First-principles data

AgBiCs2 (Cmcm, No. 63) / DFT (PBEsol) / atomic volume 41.6 Å³/atom
Hf2InN3 (Immm, No. 71) / DFT (PBEsol) / atomic volume 11.9 Å³/atom
CrMo2N3 (R32, No. 155) / DFT (PBE) / atomic volume 9.5 Å³/atom
AlAs2Ga4PSb2 (Cm, No. 8) / PET-OMAD-S+D3(BJ) (machine-learned potential) / atomic volume 23.5 Å³/atom
Fe5Mn (P2/m, No. 10) / MEAM (force field) / atomic volume 11.8 Å³/atom
scheelite-type LuO4V (I4_1/a, No. 88) / DFT (PBEsol) / atomic volume 11.2 Å³/atom; vs observed: LuO4V (I41/amd): volume = 12.80 Å³/atom (298 K, diffraction)
Zr3V (Fm-3m) / DFT (PBE) / atomic volume 20.9 Å³/atom
CeIr3 (R-3m) / DFT (PBEsol) / atomic volume 17.4 Å³/atom; vs observed: volume = 17.65 Å³/atom (diffraction)
LiAg (P4/mmm) / DFT (PBE) / atomic volume 16.0 Å³/atom; vs observed: LiAg (Pm-3m): volume = 15.90 Å³/atom (diffraction)
Hf2O8SiTi (I-4m2, No. 119) / MACE-MPA-0 (machine-learned potential) / atomic volume 11.7 Å³/atom
Ge2STe (Pm, No. 6) / DFT (PBE) / atomic volume 26.4 Å³/atom
MoTaW (I4mm, No. 107) / PET-OMAD-S (machine-learned potential) / atomic volume 16.1 Å³/atom
B1 PbSe / DFT (PBEsol) / atomic volume 29.7 Å³/atom; vs observed: volume = 28.45 Å³/atom (120 K, diffraction)
InAlB4N6 (Cm) / DFT (PBEsol) / atomic volume 7.9 Å³/atom
BaO5Sr4 (Immm, No. 71) / DFT (PBEsol) / atomic volume 17.6 Å³/atom
K2PtCl6-type Cl6Rb2W / PET-OMAD-S (machine-learned potential) / atomic volume 26.5 Å³/atom; vs observed: volume = 27.42 Å³/atom (293 K, diffraction)
HfO4Zr (I4_1/a, No. 88) / DFT (PBEsol) / atomic volume 10.9 Å³/atom
Mg2S3Se3SnZn3 (P31m, No. 157) / DFT (PBE) / atomic volume 24.7 Å³/atom
Cr3Fe4 (C2/m) / DFT (PBEsol) / atomic volume 11.0 Å³/atom
AgAl3 (C2/m, No. 12) / PET-OMat-S (machine-learned potential) / atomic volume 16.9 Å³/atom
TiNbO4 (I-4m2) / MACE-MPA-0 (machine-learned potential) / atomic volume 12.5 Å³/atom
ilmenite-type LiNbO3 / MACE-MPA-0 (machine-learned potential) / atomic volume 11.7 Å³/atom; vs observed: volume = 11.26 Å³/atom (diffraction)
CuAu-ordered InGaSb2 (P-4m2) / DFT (LDA) / atomic volume 30.7 Å³/atom
InAuSn8 (C222) / DFT (PBE) / atomic volume 27.5 Å³/atom